Computed values

Calculations on YCu2GaAl (P4/nmm) with r²SCAN yield a volume of 16.9 Å^3/atom.

With r2SCAN+U, we obtain for DyFeO3 orthoferrite a volume of 11.2 Å^3/atom. In the lab, it shows a volume of 11.31 Å³/atom (293 K, diffraction).

Calculations on Ba2Au5Ga5 (Amm2) with r²SCAN yield a volume of 21.7 Å^3/atom.

Calculations on Rh3In3Ga (R-3m) with r²SCAN yield a volume of 17.6 Å^3/atom.

Calculations on Pr2ZrSe5 (Pnma) with r²SCAN yield a volume of 25.0 Å^3/atom.

With r²SCAN, we obtain for Cr2Ni3B6 (Amm2) a volume of 7.9 Å^3/atom.

Calculations on K3HgF7 (Cm) with r²SCAN yield a volume of 17.4 Å^3/atom.

With r²SCAN, we obtain for CeCoH5 (Cmcm) a volume of 8.7 Å^3/atom.

Calculations on Y2Rh7P4 (Pmn21) with r²SCAN yield a volume of 15.4 Å^3/atom.

Calculations on ordered Ta0.5Nb0.5Al (P4/mmm) with r²SCAN yield a volume of 16.6 Å^3/atom.

With r2SCAN+rVV10, we obtain for EuMnBi2 (I4/mmm) a volume of 28.2 Å^3/atom.

With r²SCAN, we obtain for BaSnB12 (Fm-3m) a volume of 10.8 Å^3/atom.

With r²SCAN, we obtain for CsIO3 (cesium iodate) (Pmn21) a volume of 20.6 Å^3/atom. In the lab, CsIO3 (R3m) shows a volume of 20.37 Å³/atom (296 K, diffraction).

Calculations on Ag2SnCl6 (R-3) with r2SCAN+rVV10 yield a volume of 23.9 Å^3/atom.

With r2SCAN+U, we obtain for FeSeO4·H2O (C2/c) a volume of 11.0 Å^3/atom.

Calculations on CuRhS2 (R3m) with r²SCAN yield a volume of 16.2 Å^3/atom.

Calculations on VPd15Sn4 (P4/mmm) with r²SCAN yield a volume of 15.7 Å^3/atom.

With r²SCAN, we obtain for RhPtCu6 (P4/mmm) a volume of 12.3 Å^3/atom.

With r²SCAN, we obtain for TaNb3Mo8 (Immm) a volume of 16.4 Å^3/atom.

With r2SCAN+rVV10, we obtain for Rb2CePaSe4 (P2/m) a volume of 32.1 Å^3/atom.

Calculations on Rb3SrCe2S6 (C2/m) with r2SCAN+rVV10 yield a volume of 29.3 Å^3/atom.

Calculations on PrRh2Ge2 (I4/mmm) with r²SCAN yield a volume of 18.3 Å^3/atom. Experimentally, it has a volume of 17.95 Å³/atom (diffraction).

Calculations on Ho3NiGe2 (Pnma) with r²SCAN yield a volume of 21.7 Å^3/atom.

With r2SCAN+rVV10, we obtain for Cs2LaLuS4 (P-3m1) a volume of 29.7 Å^3/atom.

Calculations on LaYAl6 (P-6m2) with r²SCAN yield a volume of 21.0 Å^3/atom.

With r²SCAN, we obtain for SrBe6ON4 (C2/c) a volume of 8.3 Å^3/atom.

Calculations on RbNaInI3 (P21/m) with r2SCAN+rVV10 yield a volume of 41.8 Å^3/atom.

Calculations on CaLa2Pt4Ga3 (P-4m2) with r²SCAN yield a volume of 20.9 Å^3/atom.

With r2SCAN+rVV10, we obtain for C11H15ClN2O3S (P-1) a volume of 9.4 Å^3/atom.

Calculations on KZrF5·H2O (P21/c) with r²SCAN yield a volume of 12.5 Å^3/atom.

Calculations on LiAcTeO5 (C2/c) with r²SCAN yield a volume of 13.3 Å^3/atom.

With r²SCAN, we obtain for LiHfF5 (C2/c) a volume of 14.8 Å^3/atom.